First-principles data

crystal & space group & theory & remark & result & experimental value \\
\hline
intermetallic La3Zn2Sn2 & Immm & r2SCAN+rVV10 & - & maximum local magnetic moment 0.21 μB; Js 0.00 T; Fermi-level spin polarization magnitude 0.00 %; energy of the lowest non-ferromagnetic order relative to the ferromagnetic state -11 meV per magnetic atom & - \\
intermetallic Y2ScIn & P21/m & DFT-r2SCAN & - & maximum local magnetic moment 0.24 μB; Js 0.00 T; Fermi-level spin polarization magnitude 0.00 %; energy of the lowest non-ferromagnetic order relative to the ferromagnetic state -9 meV per magnetic atom & - \\
Heusler Co2FeGe & Fm-3m & r2SCAN+rVV10 & - & maximum local magnetic moment 3.11 μB; Js 1.52 T; Fermi-level spin polarization magnitude 100 %; energy of the lowest non-ferromagnetic order relative to the ferromagnetic state 179 meV per magnetic atom & saturation moment per atom 1.525 μB (polycrystal, magnetometry) \\
Gd15LuCu16O48 & R3 & DFT-HSE06 & the magnetic order is undecided & maximum local magnetic moment 6.87 μB; Js 0.09 T & - \\